Task: estimate the vdW-DF3-opt2 result for PNO in Cc (+3% biaxial strain in the (001) plane).
Answer: atomic volume 13.0 Å3/atom

Task: estimate the HSE result for As1 Ge1 Ru2 Sr1 in I4mm (+2% biaxial strain in the (001) plane) (remark: without LO-TO splitting).
Answer: highest-frequency Γ mode without LO–TO splitting 270 cm^-1

Task: estimate the rev-vdW-DF2 result for Ag5 Rb1 in P6/mmm (remark: doubtful).
Answer: density of states N(E) averaged over approximately E_F ± 0.2 eV 0.250 states/eV per atom

Task: estimate the HSE result for Cr1 Hf2 In1 in P4/mmm (+2.4% uniaxial strain along [100], other dimensions held).
Answer: density of states N(E) averaged over approximately E_F ± 0.2 eV 0.366 states/eV per atom, mean magnitude of the group velocity on the Fermi surface 4.590 10⁵ m/s, strain energy per atom 7.541 meV per atom and uniaxial stress (tension positive) 5.073 GPa

Q: What does r²SCANh give for Hf1 O6 Sn2 in P-31m (on the lattice of HfPt2O6)?
A: The calculated minimum direct band gap is 5.098 eV.

Q: What does MS2 give for Al6 Ta1 V1 in P4/mmm (remark: doubtful: it includes the strain energy of another functional's geometry)?
A: The ΔE_f is -0.31 eV/atom.

Q: What does r²SCAN give for N1 Ti2 Zn1 in P63/mmc (-1.2% uniaxial strain along [1-100])?
A: The density of states N(E) averaged over approximately E_F ± 0.2 eV is 0.516 states/eV per atom, the strain energy per atom is 1.794 meV per atom and the uniaxial stress (tension positive) is -3.433 GPa.

Measurements on Ga1 Zr2 (I4/mcm) find a volume of 20.39 Å³/atom (diffraction).
Q: What does r²SCAN+D3(BJ) give for Ga1 Zr2 in P63/mmc?
A: The atomic volume is 19.6 Å3/atom.

Q: What does r²SCAN give for B2 Hf1 Pt2 in I4/mmm?
A: The atomic volume is 12.5 Å3/atom.

Task: estimate the HSE result for HfPd2 in I4/mmm.
Answer: density of states N(E) averaged over approximately E_F ± 0.2 eV 0.474 states/eV per atom and mean magnitude of the group velocity on the Fermi surface 5.127 10⁵ m/s

Task: estimate the MS2 result for Au1 In1 Mg1 in F-43m.
Answer: ΔE_f -0.42 eV/atom

Q: What does HSE06+BSE give for Al1 Bi1 O3 in R-3c?
A: The BSE refractive index at 589 nm is 2.748.